1. orthorhombic germanium(II) fluoride (#19), uniaxial strain ∥ [001]: +1.5%: rev-vdW-DF2 a 4.562 Å, unit-cell parameter b 5.169 Å, unit-cell edge length c 8.075 Å, density ρ 3.859 g/cc, mean nearest-neighbor separation 1.906 Å, shortest F–neighbor distance in the first coordination shell 1.898 Å [observed: GeF2 (P212121): a = 4.682, b = 5.158, c = 8.312 Å (diffraction, on the paper's own axes); unstrained GeF2 (orthorhombic, P212121): density = 3.64 g/cm³ (298 K)]
2. alpha-elemental tin (#227): AM05 atomic volume 35 Å^3/atom [observed: volume = 34.19 Å³/atom (diffraction)]